Simulation summary

Experiment gives W18O49 (P2/m) a volume of 13.13 Å³/atom (diffraction). When W18O49 in P2/m is calculated with HSE06+D3, the mean atomic volume is 12.9 Å^3/atom.

When LiGdF4 in I41/a is calculated with rev-vdW-DF2, the mean atomic volume is 12.6 Å^3/atom.